When Sc4ZnMgO8 in F-43m, cubic is calculated with GGA-PBE, the formation energy from the elements is -3.10 eV atom⁻¹.
When PbAu4SiP4 in Amm2, orthorhombic is calculated with PET-OMat-S (machine-learned potential), the formation energy from the elements is -0.03 eV atom⁻¹.
When Pd2Ge in P63/mmc, hexagonal is calculated with LAK (remark: doubtful: it includes the strain energy of another functional's geometry), the formation energy from the elements is -0.29 eV atom⁻¹.
When NiPtCo2 in Cmmm, orthorhombic is calculated with GGA-PBE (remark: doubtful: it includes the strain energy of another functional's geometry), the formation energy from the elements is -0.02 eV atom⁻¹.
We ran PBEsol+D3 on As4P3Cl3 in Pc, monoclinic (remark: doubtful: it includes the strain energy of another functional's geometry) and found that its formation energy from the elements is -0.12 eV atom⁻¹.
When ZnBaF2Cl2 in R-3m, rhombohedral is calculated with GGA-PBEsol, the formation energy from the elements is -2.06 eV atom⁻¹.
We ran GGA-PBEsol on ZrTiSr2O6 in P4/mmm, tetragonal and found that its formation energy from the elements is -3.31 eV atom⁻¹.
We ran PET-OMAD-S (machine-learned potential) on CuPt-type GaInP2 and found that its formation energy from the elements is -0.27 eV atom⁻¹.
We ran DFT-LDA on SnHfIn2Cu2O8 in Imm2, orthorhombic (remark: doubtful: it includes the strain energy of another functional's geometry) and found that its formation energy from the elements is -1.89 eV atom⁻¹.
When AlGaScN3 in P3m1, trigonal is calculated with GGA-PBEsol, the formation energy from the elements is -1.17 eV atom⁻¹.
We ran DFT-LDA on Ga2TeS in R-3m, rhombohedral (remark: doubtful: it includes the strain energy of another functional's geometry) and found that its formation energy from the elements is -0.34 eV atom⁻¹.
When Ge2ZrSiO6 in Amm2, orthorhombic is calculated with GGA-PBEsol (remark: doubtful: it includes the strain energy of another functional's geometry), the formation energy from the elements is -2.19 eV atom⁻¹.
When Ag3SBr in Fmm2 is calculated with MS2 (remark: doubtful: it includes the strain energy of another functional's geometry), the formation energy from the elements is -0.08 eV atom⁻¹.
When VMoN2 in P-3m1 is calculated with DFT-LDA (remark: doubtful: it includes the strain energy of another functional's geometry), the formation energy from the elements is -1.21 eV atom⁻¹.
We ran r2SCAN meta-GGA on NbIr2RuO8 in Cmmm, orthorhombic (remark: doubtful: it includes the strain energy of another functional's geometry) and found that its formation energy from the elements is -1.53 eV atom⁻¹.
We ran GGA-PBE on KCsGe2Cl6 in P4/mmm, tetragonal (remark: doubtful: it includes the strain energy of another functional's geometry) and found that its formation energy from the elements is -1.33 eV atom⁻¹.
When WTiN2 in P3m1, trigonal is calculated with GGA-PBEsol (remark: doubtful: it includes the strain energy of another functional's geometry), the formation energy from the elements is -0.86 eV atom⁻¹.
We ran MACE-MPA-0 (machine-learned potential) on Ru2CoPdSi8 in P4mm and found that its formation energy from the elements is -0.33 eV atom⁻¹.
We ran r2SCAN meta-GGA on OsNa4N2S in P4/mmm, tetragonal and found that its formation energy from the elements is -0.48 eV atom⁻¹.
When Pb3CGe2 in I-4m2, tetragonal is calculated with GGA-PBEsol, the formation energy from the elements is 0.78 eV atom⁻¹.
We ran GGA-PBEsol on Al3ScC3 in P63/mmc, hexagonal and found that its formation energy from the elements is -0.39 eV atom⁻¹.
When PbCu2GeS4 in I-4, tetragonal is calculated with DFT-LDA (remark: doubtful: it includes the strain energy of another functional's geometry), the formation energy from the elements is -0.34 eV atom⁻¹.
When NbCrSe4 in Cmmm, orthorhombic is calculated with GGA-PBE (remark: doubtful: it includes the strain energy of another functional's geometry), the formation energy from the elements is -0.47 eV atom⁻¹.
When lithium metaniobate in Cmcm, orthorhombic is calculated with GGA-PBE, the formation energy from the elements is -2.51 eV atom⁻¹. In the lab, LiNbO3 (rhombohedral, R3c) shows a formation enthalpy of -1342 kJ/mol, or -2.782 eV/atom (powder, 298 K, oxide melt solution calorimetry with thermochemical cycle).
When Hf3Sr2BaO9 in P-3m1, trigonal is calculated with SevenNet-0 (machine-learned potential), the formation energy from the elements is -3.41 eV atom⁻¹.
When Co3Pd in P-6m2, hexagonal is calculated with GGA-PBE, the formation energy from the elements is 0.08 eV atom⁻¹.
We ran MACE-MPA-0 (machine-learned potential) on MgSrLi8B4O12 in P2/m, monoclinic and found that its formation energy from the elements is -2.52 eV atom⁻¹.
We ran DFT-LDA on Cu2Sc in I4/mmm, tetragonal and found that its formation energy from the elements is -0.24 eV atom⁻¹.
When AlBNSb in P3m1, trigonal is calculated with optB88-vdW (remark: doubtful: it includes the strain energy of another functional's geometry), the formation energy from the elements is 0.04 eV atom⁻¹.
When InPr3O in Pm-3m, cubic is calculated with MACE-MPA-0 (machine-learned potential), the formation energy from the elements is -1.45 eV atom⁻¹.
We ran SevenNet-0 (machine-learned potential) on Hf5TaN6 in Amm2 and found that its formation energy from the elements is -1.66 eV atom⁻¹.
We ran GGA-PBE on PbGe3S4 in Cm, monoclinic (remark: doubtful: it includes the strain energy of another functional's geometry) and found that its formation energy from the elements is -0.30 eV atom⁻¹.